{"formula": "Y₄N₃", "sg": "Pm3̄m", "case": "O_N defect, 1/24 substitution", "xc": "r²SCAN", "remark": "doubtful", "substitutional energy [eV]": -2.65}
{"formula": "BaLaAu₂Zn₂", "sg": "P3̄m1", "xc": "r²SCAN", "lattice parameter along the a axis [angstrom]": 4.628, "unit cell dimension c [angstrom]": 8.319}
{"formula": "CaIrGa₃", "sg": "I4mm", "xc": "LDA", "theoretical band-gap energy [eV]": 0.00}
{"formula": "In₅SnSb₃Te", "sg": "P1", "case": "V_In⁰ defect (site 3 of 5), 30-atom supercell, referenced to the pure elements", "xc": "SevenNet-l3i5 (machine-learned potential)", "ΔEf [eV]": 1.02}
{"formula": "Pt₈Ag", "sg": "I4/mmm", "case": "V_Pt⁰ defect (next to 10 Pt), 27-atom supercell", "xc": "HSE03", "near-Fermi-level density of states (DOS, window half-width ≈ 0.4 eV) [states/eV per atom]": 0.884}
{"formula": "BaNb4O6", "sg": "Cmmm", "case": "P substituting for O (4-fold site), 1 in 18", "xc": "r²SCAN", "substitutional energy [eV]": 6.48}
{"formula": "NbV₅Fe₂", "sg": "I4/mmm", "xc": "MACE-MPA-0 (machine-learned potential)", "transverse wave speed cT in a polycrystalline solid [km s⁻¹]": 3.100, "Debye temperature (elastic) [K]": 436.4}
{"formula": "In₂PbF₄", "sg": "I4/mmm", "case": "two-dimensional structure, 3-layer stack", "xc": "vdW-DF3-opt1", "theoretical band-gap energy [eV]": 1.35}
{"formula": "kyanite (Al2SiO5)", "sg": "P-1", "case": "In substituting for Al (site 2 of 4), 1 in 8", "xc": "B3PW91", "theoretical largest energy gap near the Fermi level [eV]": 7.128, "theoretical energy gap between occupied and unoccupied states [eV]": 7.128, "experiment": "undoped Al2SiO5 (kyanite, P-1): band gap 9.4 eV (300 K, normal-incidence specular reflectance)"}
{"formula": "RbLiCd₃O₄", "sg": "Cm", "case": "(010) face, slab thickness = 3.7 Å", "xc": "HSE", "theoretical band-gap energy [eV]": 2.61}
{"formula": "Pb₆STe₅", "sg": "P1̄", "case": "S_Te⁰ defect (site 3 of 3), 24-atom supercell", "xc": "HISS", "theoretical largest energy gap near the Fermi level [eV]": 1.295, "theoretical energy gap between occupied and unoccupied states [eV]": 1.295}
{"formula": "Ruddlesden-Popper Ba₂ZrO₄", "sg": "I4/mmm", "case": "Sc_Ba defect, 1/10 substitution", "xc": "optB88-vdW", "remark": "doubtful: it includes the strain energy of another functional's geometry", "substitutional energy [eV]": 2.02}
{"formula": "LaNi₂SnP", "case": "(100) thin film, approximately 11 Å thick, indexed in the unit cell of the ordered structure", "xc": "HSE", "theoretical band-gap energy [eV]": 0.00}
{"formula": "Ca₆CuPtAu", "sg": "P312", "xc": "r²SCAN", "volume per atom [Å³/atom]": 32.8}
{"formula": "Cd₂Zn₆S₅Te₃", "sg": "P3m1", "case": "Al_Zn defect (site 5 of 6), 1/18 substitution", "xc": "SevenNet-l3i5+D3(BJ) (machine-learned potential)", "substitutional energy [eV]": -0.35}
{"formula": "In₃Al₃P₂As₄", "sg": "C222", "case": "S_As defect, 6.25% S-doped", "xc": "HSE", "theoretical largest energy gap near the Fermi level [eV]": 1.764, "theoretical energy gap between occupied and unoccupied states [eV]": 0.000}
{"formula": "Pd5Sn2", "sg": "C2/c", "case": "Bi substituting for Sn, 1 in 8", "xc": "HISS", "near-Fermi-level density of states (DOS, window half-width ≈ 0.4 eV) [states/eV per atom]": 0.261}
{"formula": "orthorhombic CaVO3", "sg": "Pnma", "case": "(100) surface, 10.6 Å film", "xc": "GGA-PBEsol", "remark": "doubtful", "E_vac − EF [eV]": 3.89}
{"formula": "PbS", "sg": "P6₃/mmc", "case": "Sn_Pb defect, 1/18 substitution", "xc": "MS0", "remark": "doubtful: it includes the strain energy of another functional's geometry", "substitutional energy [eV]": 0.40}
{"formula": "Al₂AsBi", "sg": "I4̄2d", "xc": "r²SCAN+D4", "theoretical largest energy gap near the Fermi level [eV]": 1.137, "theoretical energy gap between occupied and unoccupied states [eV]": 1.137}
{"formula": "A15 Ta₃Au", "sg": "Pm3̄n", "xc": "GGA-PBEsol", "volume per atom [Å³/atom]": 17.4, "experiment": "volume 17.78 Å³/atom (diffraction)"}
{"formula": "Zr3Ni", "sg": "Cmcm", "xc": "GGA-PBEsol", "near-Fermi-level density of states (DOS, window half-width ≈ 0.2 eV) [states/eV per atom]": 1.071, "modulus of rigidity (Hill average) [GPa]": 35.59, "modulus of elasticity (Hill average) [GPa]": 96.63, "Poisson's ratio νH in the Hill approximation": 0.357, "vL (polycrystal) [km s⁻¹]": 4.719, "transverse wave speed cT in a polycrystalline solid [km s⁻¹]": 2.224}
{"formula": "Zr₄CoAg", "sg": "P4/mcc", "case": "Hf_Zr defect, 1/16 substitution", "xc": "optB88-vdW", "remark": "doubtful: it includes the strain energy of another functional's geometry", "substitutional energy [eV]": 0.00}
{"formula": "GeSiCSn", "sg": "I2₁2₁2₁", "case": "Si_C⁰ defect, 32-atom supercell, referenced to the pure elements", "xc": "HSE", "ΔEf [eV]": -0.08}
{"formula": "CaMgTi2O6", "sg": "R3", "case": "Cu substituting for Mg, 1 in 4", "xc": "r²SCAN", "theoretical largest energy gap near the Fermi level [eV]": 2.314, "theoretical energy gap between occupied and unoccupied states [eV]": 0.000}
{"formula": "cotunnite HfO₂", "case": "Fe_Hf defect, 1/8 substitution", "xc": "GGA-PBEsol", "remark": "doubtful: two programs disagree under PBEsol", "substitutional energy [eV]": 8.24}
{"formula": "RuCo₄Ni₃", "sg": "Pmm2", "xc": "PET-OMat-S (machine-learned potential)", "E_f [eV atom⁻¹]": 0.07}
{"formula": "Cd₄ZnSSe₄", "sg": "R3m", "case": "(112̄0) face, slab thickness = 4.2 Å", "xc": "HISS", "theoretical minimum direct band gap [eV]": 3.256}
{"formula": "Mg₃IrAu₂", "sg": "P4/mmm", "case": "(110) face, slab thickness = 4.4 Å", "xc": "GGA-PBEsol", "E_surf [J/m²]": 1.20}
{"formula": "NbW₂Mo₄", "sg": "I4mm", "case": "(110) face, slab thickness = 11.1 Å", "xc": "HSE", "remark": "doubtful", "near-Fermi-level density of states (DOS, window half-width ≈ 0.2 eV) [states/eV per atom]": 0.536}
{"formula": "HfTaSeS₃", "sg": "Pm", "xc": "HSE", "near-Fermi-level density of states (DOS, window half-width ≈ 0.4 eV) [states/eV per atom]": 0.296}
{"formula": "Fe₃Ir", "sg": "Pmmn", "xc": "LDA", "near-Fermi-level density of states (DOS, window half-width ≈ 0.2 eV) [states/eV per atom]": 1.253, "maximum site-projected spin moment [μB]": 0.000}